Computed values

[DFT-r2SCAN] MnRh6Zn5(0 1 0) surface in #65: surface formation energy = 1.9 J m⁻²
[DFT-r2SCAN] delafossite CuInO2 in R-3m: lowest formation energy of an AB + BA antisite defect pair = 2.40 eV
[DFT-PBEsol] B19 WIr: bulk modulus K = 364 GPa
[DFT-r2SCAN] MgZnSi2P4 in I-4: calculated density = 2.82 g/cc, decomposition energy ΔEd (compound minus competing phases) = 16 meV/atom, E_coh = 3.71 eV per atom
[DFT-r2SCAN] yttrium pyrogermanate (Y2Ge2O7) in #2: cell volume per atom = 13 Å³/atom; vs measured: Y2Ge2O7 (P41212): volume = 13.02 Å³/atom (diffraction)
[r2SCAN+rVV10] M'-gadolinium tantalate: formation enthalpy = -3.6 eV per atom
[rev-vdW-DF2] HfTeS in #164: sliding energy barrier = 1.71 meV/Å^2, sliding energy barrier (higher value if there are two interlayer gaps) = 2.34 meV/Å^2
[RPBE] ScIn2Sn(1 1 1) surface in #123: ΔE_O (RPBE) = -0.57 eV, E_ads of CO (RPBE) = -0.82 eV, RPBE adsorption energy of O relative to that of CO = 0.25 eV
[r2SCAN+rVV10] rock-salt scandium antimonide: bulk modulus K = 73 GPa; vs measured: bulk modulus = 58 GPa
[PBE0] Lu8Y7FeO16(O2)8 in Cm: formation enthalpy = -2.9 eV per atom
[DFT-r2SCAN] RuPdAl2(0 0 1) surface in #123: work function φ = 3.8 eV
[DFT-HSE06] CuCd2GaS4 in #121: calculated direct band gap = 1.90 eV, calculated SOC-corrected band gap = 1.89 eV